Simulation summary

Within PET-OMat-S+D3(BJ) (machine-learned potential), orthorhombic antimony trichloride (SbCl3) (Ama2) is found to have an average volume per atom of 33 A^3/atom.
monoclinic ruthenium tetroxide (RuO4) (C2/c) was studied in r2SCAN+D3(BJ), where its average volume per atom equals 15 A^3/atom.
As measured, unstrained UAsTe (P4/nmm) has a volume of 25.36 Å³/atom (diffraction). Within MS0, tetragonal UAsTe (P4/nmm) ((001) in-plane biaxial strain of +4.5%) is found to have an average volume per atom of 26 A^3/atom.
Experimentally, PtB (P63/mmc) has a volume of 9.91 Å³/atom (diffraction). PtB (I4/mmm) was studied in PET-OMat-S (machine-learned potential), where its average volume per atom equals 14 A^3/atom.
Within HSE06 hybrid DFT, trigonal KTlBiH (P3m1) is found to have an average volume per atom of 31 A^3/atom.
tetragonal MgZnS2 (P-4m2) ((001) in-plane biaxial strain of -0.75%) was studied in SevenNet-l3i5 (machine-learned potential), where its average volume per atom equals 22 A^3/atom.
monoclinic Cu3AsSe4 (Pc) was studied in DFT (PBEsol), where its average volume per atom equals 20 A^3/atom.
Measurements on unstrained Cu2HfTe3 (C2/m) find a volume of 24.42 Å³/atom (diffraction). monoclinic Cu2HfTe3 (C2/m) (uniaxially strained by -3.6% along [100]) was studied in HSE06 hybrid DFT, where its average volume per atom equals 25 A^3/atom.
Within SevenNet-l3i5 (machine-learned potential), rhombohedral TaNbMo12 (R-3) ((0001) in-plane biaxial strain of +1.5%) is found to have an average volume per atom of 16 A^3/atom.
tetragonal MgZrRuRh (P-42m) was studied in DFT (PBEsol), where its average volume per atom equals 16 A^3/atom.
Within r2SCAN meta-GGA, tetragonal WIr2Co (I4/mmm) is found to have an average volume per atom of 14 A^3/atom.
monoclinic BaSr2CdTe4 (P2/m) was studied in r2SCAN meta-GGA, where its average volume per atom equals 37 A^3/atom.
Within Stillinger-Weber (force field), trigonal Hg3SSe2 (P3m1) (uniaxially strained by +1% along [0001]) is found to have an average volume per atom of 27 A^3/atom.
As measured, WN (P-6m2) has a volume of 10.23 Å³/atom (diffraction). δ-tungsten mononitride was studied in DFT (PBEsol), where its average volume per atom equals 10 A^3/atom.
cubic BaCaSc4O8 (F-43m) was studied in HSE06 hybrid DFT, where its average volume per atom equals 14 A^3/atom.
Within r2SCAN+D3(BJ), monoclinic HfTiS3Se (Pm) is found to have an average volume per atom of 21 A^3/atom.